O4 Pt1 Sn1 (space group C2/m, No. 12) by OFR2 (remark: doubtful: it includes the strain energy of another functional's geometry) → formation energy per atom -1.08 eV per atom
Sc2ZnN (space group Cmcm), (001) surface, 8.8 Å film by r2SCAN meta-GGA → average nearest-neighbor distance 2.293 Å, film thickness (nucleus to nucleus) 6.685 Å, separation of the closest pair of atoms 2.159 Å
Y2Fe2CSi2 (space group C2/m) by HSE06 hybrid DFT → theoretical bandgap 0.00 eV; vs measured: band gap 0 eV (a metal, no gap)
Sb6 Sc1 Y5 (space group C2/m, No. 12), substitutional Te on the Sb site (TeSb) (site 2 of 2), on 1 of 18 sublattice sites by DFT (PBEsol) → substitution energy E$_{sub}$ -0.77 eV
CuTaNbSb3 (space group I212121) by r2SCAN meta-GGA → atomic volume 19.8 Å³ per atom
Cu2 Ni1 Sn4 (space group C2/m, No. 12) by DFT-LDA (remark: doubtful: it includes the strain energy of another functional's geometry) → formation energy per atom -0.12 eV per atom
Al1 Ca2 O6 Ru1 (space group Fm$\bar{3}$m, No. 225) by DFT-LDA (remark: not the ground state; doubtful) → formation energy per atom -2.68 eV per atom
Au2 Cu2 Sb1 Sn1(1 0 0) (space group I4mm, No. 107), slab thickness = 8.3 Å by r2SCAN meta-GGA → work function Φ 4.54 eV
Ba2 O9 V3 (space group P2$_{1}$, No. 4) by HSE06 hybrid DFT (remark: doubtful: differences from other cells or methods may come from unequal k-meshes, smearings or other settings) → maximum atom-resolved spin moment 0.781 Bohr magnetons
Al1 Mg2 Pt1 (space group P6$_{3}$/mmc, No. 194) by PET-OMAD-S (machine-learned potential) → B$_{0}$ 91 GPa
Ba4 Pd3 (space group I$\bar{4}$3d, No. 220) by HSE06 hybrid DFT → N(E) within ~0.4 eV of E$_{F}$ 0.488 states/eV per atom
Nb3 Ni2 Si4 Ta1 (space group Cm, No. 8) by r2SCAN+rVV10 → atomic volume 14.0 Å³ per atom
paramontroseite VO$_{2}$, substitutional La on the vanadium site (La$_\text{V}$), on 1 of 8 sublattice sites by vdW-DF-cx → N(E) within ~0.4 eV of E$_{F}$ 0.315 states/eV per atom, spin polarization P close to the Fermi level 77.09 %, net μ$_{spin}$ per cell 5.982 Bohr magnetons, maximum atom-resolved spin moment 1.608 Bohr magnetons
Ag8 Ti1 (space group I4/mmm, No. 139) by PBEsol+DMFT → maximum PM-phase persistent d-shell moment 1.207 Bohr magnetons, maximum instantaneous local moment of a d shell 1.954 Bohr magnetons, quasiparticle mass enhancement 1/Z 1.775
YbPt5 (space group P6/mmm) by LAK → N(E) within ~0.4 eV of E$_{F}$ 0.587 states/eV per atom
Sn1 V2 W6 (space group Immm, No. 71) by PET-OMAD-S (machine-learned potential) → B$_{0}$ 242 GPa
Ag7 Au1 (space group Fm$\bar{3}$m, No. 225), substitutional Mg on the Ag site (MgAg) (next to 12 Ag), on 1 of 28 sublattice sites by mBEEF → substitution energy E$_{sub}$ -0.74 eV
Ta2O5 (space group Cmmm), Cr substituting for Ta, 1 in 8 by DFT (PBEsol) → substitution energy E$_{sub}$ 4.70 eV
Cu2Al (space group P-3m1) by DFT (PBEsol) → atomic volume 12.3 Å³ per atom
ordered Cd$_{0.25}$Hg$_{0.75}$Te(11$\bar{2}$0) (space group R3m, No. 160), slab thickness = 11.5 Å by r2SCAN meta-GGA → average nearest-neighbor distance 2.798 Å, film thickness (nucleus to nucleus) 9.737 Å, separation of the closest pair of atoms 2.773 Å
Rh1 Ru5 Ta6 (space group C2/m, No. 12) by DFT (PBEsol) → B$_{0}$ 271 GPa
InGa4P4As (space group Cm), (010) surface, 3.9 Å film by HISS+SOC → theoretical bandgap 2.74 eV
Ba4 I5 P1 (space group P$\bar{1}$, No. 2), substitutional Te on the I site (TeI) (site 3 of 3), on 1 of 15 sublattice sites by revPBE0 → theoretical ε(lowest unoccupied) − ε(highest occupied) 1.887 eV, net μ$_{spin}$ per cell 1 Bohr magnetons
As1 Cu1 Sr1(11$\bar{2}$0) (space group P$\bar{6}$m2, No. 187), slab thickness = 10.4 Å by DFT (PBEsol) → work function Φ 3.37 eV